With rev-vdW-DF2, we obtain for GeSi5 (I-4m2) (-1.6% uniaxial strain along [001]) a calculated band gap of 0.36 eV.
Calculations on La2SSeH2 (P-3m1) with QSGW yield a calculated band gap of 3.44 eV.
Calculations on MgZr2C (R-3m) with HSEsol yield a calculated band gap of 0.00 eV.
Calculations on S2 Se4 Zr3 (No. 164) with TM yield a calculated band gap of 0.38 eV.
With HSE06, we obtain for Ge4 Pt3 Si1 (No. 160) a calculated band gap of 0.00 eV.
With HISS+SOC, we obtain for intermetallic Nb2Pt (No. 140) (ε_biax = +0.8% in the (001) plane) a calculated band gap of 0.00 eV. In the lab, unstrained Nb2Pt (P42/mnm) shows a band gap of 0 eV (a metal, no gap).
Calculations on palladium aluminum selenide (PdAl2Se4) (No. 121) with HSE06 yield a calculated band gap of 0.00 eV.
With r2SCAN, we obtain for MgBe3S2Te2 (Amm2) a calculated band gap of 1.41 eV.
With mBJ, we obtain for scheelite-type BaMoO4 (I41/a) (+0.8% uniaxial strain along [100]) a calculated band gap of 4.73 eV. As measured, BaMoO4 (I41/a) has an optical gap of 4.43 eV (at an unstated temperature, by optical absorption, on a single crystal).
Calculations on intermetallic Rh3Al (No. 127) with HSE12s yield a calculated band gap of 0.00 eV.
Calculations on VCo2Zn (P4/mmm) (+1.5% shear strain between [110] and [001]) with HSE06 yield a calculated band gap of 0.00 eV.
Calculations on 2H-MoTe2 (P63/mmc) (+1% uniaxial strain along [11-20]) with M08-HX yield a calculated band gap of 2.96 eV. Measurements on unstrained MoTe2 (P63/mmc) find a band gap of 1.0 eV (indirect, bulk).
Calculations on Ag2 Cd1 Ge1 S4 (No. 82) (ε_biax = +1.5% in the (001) plane) with HSE06 yield a calculated band gap of 1.96 eV. Experiment gives unstrained Ag2 Cd1 Ge1 S4 (Pna21) a band gap of 2.32 eV (UV/vis/NIR diffuse reflectance).
With sX-LDA, we obtain for Se4 Te1 Zr1 (No. 12) a calculated band gap of 0.78 eV.
Calculations on 1T-HfS2 (ε_biax = +1.5% in the (0001) plane, all other strains zero) with rev-vdW-DF2 yield a calculated band gap of 1.08 eV. In experiments on unstrained HfS2 (P-3m1), the band gap is 1.96 eV.
Calculations on Ba2Mg3O5 (Immm) with HSE06 yield a calculated band gap of 3.04 eV.